Simulation summary

## Sc₂In₂AlN₅ (#160), -1.5% strain applied along the [0001] axis
DFT (PBEsol) results
calculated minimum direct energy gap: 1.592 eV

## LiBaP (#187)
PBE0 results
calculated minimum direct energy gap: 2.059 eV

## CaHgSnSe₃ (#174), fixed CaHgGeSe₃ cell
DFT-LDA results
calculated minimum direct energy gap: 0.925 eV

## Ge2SeTe (P3m1)
HSE06 hybrid DFT results
calculated minimum direct energy gap: 0.664 eV

## W2MoO9 (Cmmm), -1.5% biaxial strain in the (010) plane
HSE06@PBE results
calculated minimum direct energy gap: 2.621 eV

## Ga₂AlP₃ (#156), +1.2% strain applied along the [11̄00] axis
r2SCAN meta-GGA results
calculated minimum direct energy gap: 2.277 eV

## Mo₂Se₃Te (#156), -0.5% strain applied along the [112̄0] axis
HSE06@PBE results
calculated minimum direct energy gap: 1.716 eV
observed: Mo2Se3Te (alloy, P63/mmc): optical gap 1.42 eV (1 layer, photoluminescence peak)

## wurtzite-derived beta-CuGaO₂, under biaxial strain of -0.5% in the (100) plane
HSE06 hybrid DFT results
calculated minimum direct energy gap: 1.318 eV
observed: unstrained CuGaO2 (Pna21): band gap 1.47 eV (powder, diffuse reflectance absorption edge)

## CuAlTe₂ (#122)
PBE+D3(BJ) results
calculated minimum direct energy gap: 1.002 eV
observed: band gap 2.06 eV (chalcopyrite, 300 K)

## CaCd2P2 (P-3m1), on the lattice of CaCd2As2
DFT (PBE) results
calculated minimum direct energy gap: 0.535 eV
observed: unstrained CaCd2P2 (P-3m1): band gap 1.58 eV (powder, photoluminescence)

## antifluorite Li₂Te, -1.5% strain applied along the [001] axis
GW (G0W0@PBE) results
calculated minimum direct energy gap: 4.680 eV

## YSi2NbO8 (I-4m2)
HSEsol results
calculated minimum direct energy gap: 4.310 eV